With PET-MAD-S 1.6 (machine-learned potential), we obtain for orthorhombic Ca-Pb-Sn compound Ca<sub>2</sub>PbSn<sub>5</sub> (Pmmm, #47) a lowest zone-center optical phonon frequency (negative if imaginary) of -28.67 cm⁻¹.

Calculations on 2H delafossite AlCuO<sub>2</sub> (-2.4% isotropic strain within the (0001) plane) with rigid-ion Morse (force field) yield a lowest zone-center optical phonon frequency (negative if imaginary) of -89.54 cm⁻¹.

Calculations on fluorite-type NiSi<sub>2</sub> with PBE yield a lowest zone-center optical phonon frequency (negative if imaginary) of 300.1 cm⁻¹.

With GFN1-xTB (tight binding), we obtain for trigonal SiGe<sub>7</sub> (P3m1, #156) (uniaxially strained by -4.5% along [0001], zero transverse strain) a lowest zone-center optical phonon frequency (negative if imaginary) of 36.42 cm⁻¹.

With SevenNet-0+D3(BJ) (machine-learned potential), we obtain for rhombohedral RbKSn<sub>2</sub>O<sub>3</sub> (rubidium potassium tin oxide) (R-3m, #166) (+1% isotropic strain within the (0001) plane) a lowest zone-center optical phonon frequency (negative if imaginary) of 25.59 cm⁻¹.

Calculations on fluorite-type BaF<sub>2</sub> with r2SCAN+rVV10 yield a lowest zone-center optical phonon frequency (negative if imaginary) of 198.3 cm⁻¹.

Calculations on rhombohedral Sb (under an applied pressure of 1.5 GPa) with PBEsol yield a lowest zone-center optical phonon frequency (negative if imaginary) of 80.63 cm⁻¹.

With PBE, we obtain for tetragonal BeHgS<sub>2</sub> (beryllium mercury sulfide) (P4/mmm, #123) a lowest zone-center optical phonon frequency (negative if imaginary) of -367.4 cm⁻¹.

With PET-OMat-S (machine-learned potential), we obtain for orthorhombic TaNbP<sub>2</sub> (tantalum niobium phosphide) (Imm2, #44) (-0.5% isotropic strain within the (010) plane) a lowest zone-center optical phonon frequency (negative if imaginary) of 157.2 cm⁻¹.

Calculations on wurtzite ZnSe (-1.2% isotropic strain within the (10-10) plane) with Stillinger-Weber (force field) yield a lowest zone-center optical phonon frequency (negative if imaginary) of 75.26 cm⁻¹.

With rVV10, we obtain for hexagonal PbYAsI<sub>2</sub> (P-6m2, #187) a lowest zone-center optical phonon frequency (negative if imaginary) of -80.43 cm⁻¹.

With PBE, we obtain for an ultrathin sheet of MoS<sub>2</sub> (molybdenum sulfide) a lowest zone-center optical phonon frequency (negative if imaginary) of 276.7 cm⁻¹.

With PBE, we obtain for tetragonal InPS<sub>4</sub> (I-4, #82) (-2% isotropic strain within the (001) plane) a lowest zone-center optical phonon frequency (negative if imaginary) of 77.77 cm⁻¹, an average high-frequency dielectric constant of 5.460, a polarization-averaged long-wavelength refractive index of 2.337 and a birefringence Δn (n<sub>e</sub> − n<sub>o</sub>) of 0.109. As measured, unstrained InPS4 (I-4) has a refractive index of 2.5125 (at 508.6 nm, along c).

Calculations on hexagonal La2O2S (P-3m1) (-0.75% biaxial strain in the (0001) plane) with PBE yield a lowest zone-center optical phonon frequency (negative if imaginary) of 100.6 cm⁻¹ and an average high-frequency dielectric constant of 5.253. In the lab, unstrained La2O2S (P-3m1) shows an electronic permittivity of 4.67.

With LDA, we obtain for cubic Li-Ag compound LiAg<sub>3</sub> (Pm-3m, #221) a lowest zone-center optical phonon frequency (negative if imaginary) of 120.7 cm⁻¹.

With PBE, we obtain for PbSrHf2O6 (P4mm) a lowest zone-center optical phonon frequency (negative if imaginary) of -66.08 cm⁻¹, an average high-frequency dielectric constant of 5.182, a polarization-averaged long-wavelength refractive index of 2.276 and a birefringence Δn (n<sub>e</sub> − n<sub>o</sub>) of -0.066.

With PET-MAD-S 1.6 (machine-learned potential), we obtain for trigonal PTaC<sub>2</sub> (P3m1, #156) (remark: doubtful: it relaxed to a cell whose proportions differ from the given one's by over 8%) a lowest zone-center optical phonon frequency (negative if imaginary) of 48.65 cm⁻¹.

Calculations on CuIn2AsS2 (I-4m2) with PET-MAD-S 1.6 (machine-learned potential) yield a lowest zone-center optical phonon frequency (negative if imaginary) of 50.89 cm⁻¹.

With PBEsol, we obtain for fluorite CdF2 (Fm-3m) (-3.6% biaxial strain in the (001) plane, other dimensions held) a lowest zone-center optical phonon frequency (negative if imaginary) of 259.9 cm⁻¹, an average high-frequency dielectric constant of 2.906, a polarization-averaged long-wavelength refractive index of 1.705 and a birefringence Δn (n<sub>e</sub> − n<sub>o</sub>) of 0.015. In experiments on unstrained CdF2 (C1 (fluorite), Fm-3m), the refractive index is 1.56 (at 589 nm). In experiments on unstrained CdF2 (fluorite, Fm-3m), the electronic permittivity is 2.4.

With PET-MAD-S 1.6 (machine-learned potential), we obtain for an ultrathin sheet of NbTe<sub>2</sub> (niobium telluride) a lowest zone-center optical phonon frequency (negative if imaginary) of 94.99 cm⁻¹.

Calculations on tetragonal BaPd<sub>2</sub>P<sub>2</sub> (barium palladium phosphide) (I4/mmm, #139) (I4/mmm before relaxation) with MACE-MPA-0 (machine-learned potential) yield a lowest zone-center optical phonon frequency (negative if imaginary) of 28.06 cm⁻¹.

With PBEsol, we obtain for alpha-Zr<sub>2</sub>N<sub>2</sub>S (+2.4% isotropic strain within the (11-20) plane) a lowest zone-center optical phonon frequency (negative if imaginary) of 149.9 cm⁻¹.

Calculations on monoclinic Al<sub>4</sub>B<sub>3</sub>P<sub>7</sub> (Cm, #8) with PET-OMat-S+D3(BJ) (machine-learned potential) yield a lowest zone-center optical phonon frequency (negative if imaginary) of 104.2 cm⁻¹.

Calculations on tetragonal MoWGe<sub>2</sub>Si<sub>2</sub> (P4/mmm, #123) with MACE-MPA-0 (machine-learned potential) yield a lowest zone-center optical phonon frequency (negative if imaginary) of 106.8 cm⁻¹.